Simulation summary

| Compound | Space group | System | Functional | Remark | Result | measured |
|---|---|---|---|---|---|---|
| TaSiO4 | C2/m | - | r²SCAN | - | theoretical Kane energy of the transition across the least direct gap 0.04 eV | - |
| tetragonal SiS<sub>2</sub> | I-42d | - | r²SCAN | - | density 2.28 g/cm³; energy above competing phases 22 meV/atom; cohesive energy 4.26 eV/atom | SiS2 (Ibam): density = 2020 kg/m³, or 2.02 g/cm³ (298 K), cohesive energy = 4.21 eV per atom (heats of formation) |
| SnPbTeSe | R3m | - | r2SCAN+rVV10 | - | magnetic moment 0.00 μB/atom | - |
| InMn<sub>3</sub>O<sub>6</sub> | Ia-3 | - | r²SCAN | - | volume 11.2 Å³/atom | - |
| ZnCuAgSiTe<sub>4</sub> | I-4 | temperature: 300 | r2SCAN+rVV10 | - | lattice thermal conductivity in its best direction at 300 K by the Boltzmann equation in r2SCAN 3.37 W/(m K); mean lattice thermal conductivity with one isotope of each element at 300 K by the Boltzmann equation in r2SCAN 3.33 W/(m K); share of the heat-carrying phonons' scattering that is by four-phonon collisions at 300 K by the Boltzmann equation in r2SCAN 19.6 %; free path beyond which half of the heat is carried at 300 K by the Boltzmann equation in r2SCAN 94.2 nm; lattice thermal conductivity along a at 300 K by the Boltzmann equation in r2SCAN 3.37 W/(m K); lattice thermal conductivity along b at 300 K by the Boltzmann equation in r2SCAN 3.37 W/(m K) | - |
| Nb<sub>5</sub>Si<sub>3</sub> | I4/mcm | (310)-oriented surface | r²SCAN | - | work function 4.02 eV | - |
| GaPON<sub>2</sub> | Cc | - | r²SCAN | - | volume 12.6 Å³/atom | - |
| InPtNa<sub>2</sub> | F-43m | - | r2SCAN, from the optical spectrum | - | plasma energy of the free electrons 5.86 eV | - |
| Lu<sub>2</sub>O<sub>6</sub>S | C2/c | - | r2SCAN, harmonic | - | lowest optical phonon at Γ (negative if imaginary) by r2SCAN 72 cm⁻¹; highest phonon at Γ without the LO shift by r2SCAN 1187 cm⁻¹; lowest phonon among the waves that double the cell (negative if imaginary) by r2SCAN 44 cm⁻¹; most imaginary phonon (negative, or 0 if there is none) by r2SCAN 0 cm⁻¹; top of the phonon spectrum by r2SCAN 1251 cm⁻¹; mean phonon frequency by r2SCAN 441 cm⁻¹ | - |
| ScTi2Os3 | P4/mmm | - | GGA-PBEsol | - | bulk modulus 233 GPa | - |
| wurtzite MgTe | P6<sub>3</sub>mc | - | r²SCAN | - | volume 33.8 Å³/atom | volume = 32.42 Å³/atom (diffraction) |
| PF<sub>3</sub> | P2<sub>1</sub>3 | - | HSE06+D3 | - | theoretical least direct gap 7.55 eV; density 1.92 g/cm³; energy above competing phases 36 meV/atom | - |
| VTi<sub>4</sub>C<sub>5</sub> | C2/m | - | r²SCAN | - | density 5.10 g/cm³; energy above competing phases 9 meV/atom; cohesive energy 7.04 eV/atom; states at Fermi level 0.23 per eV per atom | - |
| V<sub>6</sub>Si<sub>2</sub>O<sub>13</sub> | P-1 | temperature: 300 | Boltzmann equation in r2SCAN+U | without scattering by spins | mean lattice thermal conductivity at 300 K by the Boltzmann equation in r2SCAN+U 15.31 W/(m K); lattice thermal conductivity in r2SCAN+U at 300 K in the worst direction 9.08 W/(m K); ratio of the lattice thermal conductivity in r2SCAN+U at 300 K in the best direction to that in the worst 2.1 | - |
| InO | I4/mmm | - | perturbation theory (r2SCAN) | - | electronic permittivity, as AMSET was given it 5.3 | - |
| TcNb<sub>3</sub>TiHf | P4mm | (100)-oriented surface | GGA-PBEsol | - | work function 3.88 eV | - |
| Cu<sub>2</sub>Mg<sub>11</sub>Sb<sub>8</sub> | P-1 | (111)-oriented surface | r²SCAN | - | ionization potential 3.96 eV | - |
| Li7V2O6F3 | Cmcm | - | harmonic phonons (r2SCAN+U, with PBEsol+U's Born charges) | - | lowest optical phonon at Γ (negative if imaginary) by r2SCAN+U 52 cm⁻¹; mean phonon frequency by r2SCAN+U 387 cm⁻¹; zero-point energy by r2SCAN+U 71.9 meV per atom; top of the phonon spectrum by r2SCAN+U 919 cm⁻¹; harmonic heat capacity per volume at 298 K by r2SCAN+U 3.15 MJ/(m³·K) | - |
| RbSn2P2 | R-3m | - | r²SCAN | - | formation energy -0.30 eV/atom | - |
| TaSc<sub>3</sub>O<sub>7</sub> | Cm | - | r²SCAN | - | magnetic moment 0.00 μB/atom | - |
| RhTc<sub>3</sub>Y<sub>2</sub> | P6<sub>3</sub>/mmc | (10-10)-oriented surface | GGA-PBEsol | - | work function 3.08 eV | - |
| BeSi2CN2 | I-4m2 | - | HSE | - | theoretical least direct gap 3.69 eV; density 3.27 g/cm³; energy above competing phases 52 meV/atom | - |
| PbCoGeO4 | P63 | temperature: 300 | Boltzmann equation in r2SCAN+U | - | mean width of the phonons, as a share of their frequency, in r2SCAN+U at 300 K 5.5 %; share of the lattice thermal conductivity that is tunnelling between modes in r2SCAN+U at 300 K 50 % | - |
| SnAs | C2/m | temperature: 300, mass of: Sn, mass: 74.9 | Boltzmann equation in r2SCAN+rVV10, with Sn's mass set to 74.9 | - | mean lattice thermal conductivity at 300 K by the Boltzmann equation in r2SCAN, with one element's mass changed 9.01 W/(m K); lattice thermal conductivity in its best direction at 300 K by the Boltzmann equation in r2SCAN, with one element's mass changed 17.21 W/(m K); lattice thermal conductivity in its worst direction at 300 K by the Boltzmann equation in r2SCAN, with one element's mass changed 2.32 W/(m K); ratio of the best direction's lattice thermal conductivity to the worst's at 300 K by the Boltzmann equation in r2SCAN, with one element's mass changed 7.43; mean lattice thermal conductivity with one isotope of each element at 300 K by the Boltzmann equation in r2SCAN, with one element's mass changed 9.23 W/(m K); mean width of the phonons, as a share of their frequency, at 300 K by the Boltzmann equation in r2SCAN, with one element's mass changed 0.60 % | - |
| Ti<sub>13</sub>ScN<sub>16</sub> | P4/mmm | - | r²SCAN | - | density 4.95 g/cm³; energy above competing phases 63 meV/atom; cohesive energy 6.52 eV/atom; states at Fermi level 0.27 per eV per atom | - |
| ordered In<sub>0.5</sub>Al<sub>0.5</sub>P | P-42c | - | r2SCAN+rVV10 | - | shear modulus 42 GPa; Young's modulus 107 GPa | - |
| GaMg<sub>3</sub>N | Pm-3m | - | GGA-PBEsol | - | formation energy -0.41 eV/atom | - |
| In<sub>6</sub>BeAs<sub>4</sub>Se<sub>4</sub> | F-43m | - | r2SCAN+rVV10 | - | density 5.42 g/cm³; energy above competing phases 16 meV/atom; cohesive energy 3.38 eV/atom | - |
| B2 RhAl | Pm-3m | - | GGA-PBEsol | - | formation energy -1.09 eV/atom | formation enthalpy = -212.7 kJ/mol (powder, direct synthesis calorimetry) |
| CdAgPt<sub>2</sub> | I4/mmm | spin-orbit: if heavy | Ziman's formula (on r2SCAN's electron-phonon coupling, with PBEsol's spin-orbit correction) | - | rise of the phonon-limited resistivity with temperature at 300 K in r2SCAN, with any correction for spin-orbit coupling 0.344 % per K | - |
| Tm<sub>6</sub>La<sub>2</sub>CP<sub>6</sub> | Fm-3m | - | r²SCAN | - | volume 24.2 Å³/atom | - |
| Nb<sub>3</sub>S<sub>4</sub> | P6<sub>3</sub>/m | - | r²SCAN | - | shear modulus 53 GPa; Young's modulus 134 GPa | - |